Q: What does r²SCAN give for Ba3Nb2O8 in R-3?
A: The calculated band gap is 5.30 eV.

Q: What does r²SCAN+rVV10 give for SrPdIn4 in Cmcm?
A: The calculated band gap is 0.00 eV.

Q: What does DD-r²SCANH with spin-orbit coupling give for BeAg2SiSe4 in I-4?
A: The calculated band gap is 2.75 eV.

Task: estimate the G0W0 with spin-orbit coupling result for Sr3Ga2O6 in R-3.
Answer: calculated band gap 5.29 eV

Task: estimate the HSE result for Sc2InSe in P4/nmm.
Answer: calculated band gap 0.00 eV

Task: estimate the r²SCAN result for Ni3Pr2P4 in P-4m2 (remark: 4f levels left out).
Answer: calculated band gap 0.00 eV

Task: estimate the r²SCAN result for orthorhombic molybdic anhydride.
Answer: calculated band gap 2.36 eV
As measured, it has a band gap of 3.2 eV (orthorhombic alpha-MoO3).

Task: estimate the DD-RSH-CAM with spin-orbit coupling result for TaLiO2 in P63/mmc.
Answer: calculated band gap 2.73 eV

Q: What does HSE06+D3 give for Y2SiCl2 in R-3m?
A: The calculated band gap is 0.27 eV.

Task: estimate the optB86b-vdW result for HgAg2I2 in C2/m.
Answer: calculated band gap 0.83 eV

Q: What does an optimally tuned hybrid give for farringtonite magnesium orthophosphate in P21/c?
A: The calculated band gap is 9.44 eV.

Q: What does r²SCAN give for Au3Sc2Ca in P4/mmm?
A: The calculated band gap is 0.00 eV.

Q: What does DD-RSH-CAM with spin-orbit coupling give for Ga3AsTe2Se in Cm?
A: The calculated band gap is 1.50 eV.

Q: What does HSE give for Cd2TeSe in I-42d?
A: The calculated band gap is 1.47 eV.

Q: What does r²SCAN give for DyScPtCu in Pmc21 (remark: 4f levels left out)?
A: The calculated band gap is 0.00 eV.

Q: What does HSE give for In2Cd2O5 in Ima2?
A: The calculated band gap is 1.27 eV.